BaMg2Si2 in I4/mmm, #139 by r2SCAN -> net spin moment 0.00 μB/atom
rubidium metaborate (RbBO2) in R-3c, #167 by r2SCAN -> E_f -2.44 eV atom⁻¹; vs experimental value: formation enthalpy -971 kJ/mol (298 K)
Zn2GeS4(001) surface in I-4, #82 by r2SCAN+rVV10 -> specific surface energy 0.75 J/m2
BaRu2B2 in Fddd, #70 by r2SCAN -> net spin moment 0.00 μB/atom
PtBe2 in Fd-3m, #227 by PBE -> E_f -0.46 eV atom⁻¹
orthorhombic tungsten phosphide by r2SCAN -> net spin moment 0.00 μB/atom
SrPo(BO3)2 in R-3, #148 by r2SCAN+rVV10 -> theoretical minimum direct energy gap 4.11 eV
VMo2S4 in C2/m, #12 by r2SCAN -> cell volume per atom 16.5 A^3/atom; vs experimental value: volume 16.03 Å³/atom (diffraction)
SnOBr2 in C2/m, #12 by r2SCAN+rVV10 -> crystal density 5.08 g/cm³, energy relative to the most stable decomposition products 84 meV/atom, cohesion energy 3.43 eV atom⁻¹
Cs4Sb2O5 in Cm, #8 by HSE06 -> theoretical minimum direct energy gap 3.81 eV
Ir/Co3/Cu1/Ag1 stack under +0.5% strain by PBEsol -> magnet + cap strain energy 2.41 J/m2
SrLa2O4 in Fd-3m, #227 by r2SCAN -> net spin moment 0.00 μB/atom
PdPtSi(210) surface in Pnma, #62 by r2SCAN -> work function φ 5.18 eV
K2Zn2Be2Si3O11 in Imma, #74 by HSE06 -> theoretical E_g 5.53 eV
Sr2H3Br in P-3m1 by HSE06 -> theoretical minimum direct energy gap 3.06 eV
TlBiCl6 in C2/m, #12 by vdW-DF3-opt2 -> E_f -0.94 eV atom⁻¹